r2SCAN meta-GGA run on In3NAsSb (P3m1) finished: mean atomic volume = 25.8 Å3/atom
PET-OMat-S (machine-learned potential) run on ordered AlAs0.4Sb0.6 (Imm2) finished: frequency of the lowest Γ-point optical mode (negative values denote imaginary frequencies) = 55.18 cm^-1
HSE06 hybrid DFT run on Cu2BeCl4 (I-42m), under 16 GPa finished: unit-cell edge length a = 4.674 Å, volumetric mass density = 4.222 g cm⁻³, average nearest-neighbour interatomic distance = 2.032 Å, minimum first-shell distance around Cl = 1.960 Å, longest center-to-vertex distance in the Cl coordination polyhedron = 2.212 Å, change in cell volume = -26.04 %
LDA (VWN) run on PdPtNiHf (Pmmm) finished: near-Fermi-level density of states (DOS, window half-width ≈ 0.2 eV) = 0.268 states/eV per atom, ⟨vF⟩ = 2.647 10⁵ m/s
rVV10 run on Pb3SnSe2Te2 (R3m) (remark: doubtful) finished: harmonic mean of the directional hole effective masses = 0.112 m₀
GGA-PBEsol run on Zn4ScCa (Pmmm) finished: near-Fermi-level density of states (DOS, window half-width ≈ 0.2 eV) = 0.572 states/eV per atom, G_Hill = 39.85 GPa, Hill-averaged Young's modulus = 99.06 GPa, Poisson's ratio νH in the Hill approximation = 0.243, vL (polycrystal) = 4.727 km/s, S-wave velocity of the polycrystalline material = 2.754 km/s
r2SCAN meta-GGA run on MgCd2S2Te (P3m1), +4.5% biaxial strain in the (0001) plane finished: frequency of the lowest Γ-point optical mode (negative values denote imaginary frequencies) = 35.37 cm^-1
HSE06 hybrid DFT run on NiAu2Zn3 (P4/mmm) finished: near-Fermi-level density of states (DOS, window half-width ≈ 0.2 eV) = 0.243 states/eV per atom
M08-HX run on Zn2PN3 (Cmc21) finished: calculated Eg = 7.22 eV; vs observed: band gap = 3.7 eV (powder, diffuse reflectance)
HSE06 hybrid DFT run on InAl2Co5 (I4/mmm) finished: calculated Eg = 0.00 eV
r2SCAN meta-GGA run on WIn6O12 (R-3), +3% biaxial strain in (0001), no Poisson relaxation (remark: without LO-TO splitting) finished: maximum zone-center phonon frequency (no LO-TO splitting) = 785 cm^-1
PET-MAD-S 1.6 (machine-learned potential) run on SnZn2Cd3 (P4/mmm) finished: frequency of the lowest Γ-point optical mode (negative values denote imaginary frequencies) = -38.05 cm^-1
r2SCAN meta-GGA run on Zn2MgSeTe2 (P3m1) finished: harmonic mean of the directional hole effective masses = 0.322 m₀
DFT-LDA run on 1T-palladium diselenide, under 20 GPa finished: calculated Eg = 0.00 eV; vs observed: PdSe2 (Pbca) at ambient pressure: band gap = 0.4 eV (thermal gap)
r2SCAN meta-GGA run on ordered Hg0.75Zn0.25S (R3m) (remark: without LO-TO splitting) finished: maximum zone-center phonon frequency (no LO-TO splitting) = 320 cm^-1
SevenNet-0 (machine-learned potential) run on Ti3ZrSi2Ge2 (Pm) finished: frequency of the lowest Γ-point optical mode (negative values denote imaginary frequencies) = 102.2 cm^-1
B1WC run on AgBa2P (R-3m) finished: calculated direct gap Eg,dir = 1.480 eV
DFT-LDA run on Rb2NbSeBr3Cl2 (Fmm2) finished: mean atomic volume = 27.7 Å3/atom
WC run on BaCu2Sn2 (C2/m) finished: formation enthalpy = -0.37 eV atom⁻¹
GGA-PBEsol run on MnFe5P (P4/mmm) (remark: doubtful) finished: formation enthalpy = -0.18 eV atom⁻¹
GGA-PBEsol run on Al4ZnCdO8 (R3m) finished: direction-averaged optical dielectric constant = 3.713, directionally averaged long-wavelength refractive index = 1.927, birefringence (ne − no) = 0.045
GGA-PBEsol run on CuKCl2 (I-42d) finished: static εr = 9.2
SCAN+rVV10 run on Sc2Sr2O5 (P4/mmm) finished: me* = 0.75 m₀
r2SCAN meta-GGA run on BiLaCs2Se4 (P2/m) finished: me* = 0.35 m₀
HSE06 hybrid DFT run on ordered In0.4Ga0.6N (I-4m2) finished: unit-cell edge length a = 3.306 Å, c-axis lattice parameter = 23.60 Å, volumetric mass density = 6.551 g cm⁻³, average nearest-neighbour interatomic distance = 2.017 Å
HSE06 hybrid DFT run on L12 PdNi3 (Pm-3m) finished: near-Fermi-level density of states (DOS, window half-width ≈ 0.2 eV) = 0.339 states/eV per atom, spin polarization around the Fermi energy = -15.56 %, maximum atom-resolved spin moment = 0.979 μB
WC run on AlMnF5 (Immm), +2.4% (100) biaxial strain finished: frequency of the lowest Γ-point optical mode (negative values denote imaginary frequencies) = 83.26 cm^-1
HSE06 hybrid DFT run on K3O4F (I4/mmm) (remark: without LO-TO splitting) finished: maximum zone-center phonon frequency (no LO-TO splitting) = 1281 cm^-1
GGA-PBEsol run on TeO2 (Fdd2) (remark: without LO-TO splitting) finished: maximum zone-center phonon frequency (no LO-TO splitting) = 702 cm^-1; vs observed: TeO2 (P41212): highest zone-centre phonon = 786 cm⁻¹ (at 85 K, by Raman scattering, on a single crystal)
DFT-LDA run on CuAg2Pt3 (P-3m1) finished: near-Fermi-level density of states (DOS, window half-width ≈ 0.2 eV) = 0.433 states/eV per atom
r2SCAN meta-GGA run on TlAlCl2F4 (C2/m), on the lattice of TlGaCl2F4 finished: frequency of the lowest Γ-point optical mode (negative values denote imaginary frequencies) = 86.24 cm^-1, direction-averaged optical dielectric constant = 2.948, directionally averaged long-wavelength refractive index = 1.717
HSE06 hybrid DFT run on ZnCaSrAs2 (Cmc21), -0.8% (100) biaxial strain finished: calculated Eg = 1.30 eV